HSE06 predicts that trigonal BeZn2Te3 (P3m1, trigonal) (at 1 GPa) has a calculated VBM–CBM gap of 2.73 eV.

HISS predicts that orthorhombic Tl2H2I3Br (Fmm2, orthorhombic) (+0.5% equibiaxial strain in (001)) (remark: without LO-TO splitting) has a maximum zone-center phonon frequency (no LO-TO splitting) of 1814 cm⁻¹.

PBEsol predicts that tetragonal MgCuZn2Se4 (I-42m, tetragonal) (in the unit cell of MgAgZn2Se4) has a DOS near EF (about ±0.2 eV) of 0.615 states/eV per atom.

optPBE-vdW predicts that tetragonal CsRbBr2F2 (I4mm, tetragonal) has a lowest Γ-point phonon frequency excluding acoustic modes (imaginary reported as negative) of 34.95 cm⁻¹.

Experiment gives MgCrO4 (Cmcm) a volume of 11.78 Å³/atom (diffraction). r2SCAN+rVV10 gives monoclinic MgCrO4 (magnesium chromate(VI)) (P2_1/c, monoclinic) a V/N of 23.9 Å^3/atom.

r2SCAN gives tetragonal La2RuGaSb (P4/mmm, tetragonal) an E_f of -0.79 eV per atom.

PBEsol+D3(BJ)-ATM gives CsTaF6 (Fm-3m) a VRH Poisson's ratio of 0.363.

PBEsol predicts that tetragonal Mg6InSn (P4/mmm, tetragonal) has a calculated VBM–CBM gap of 0.00 eV.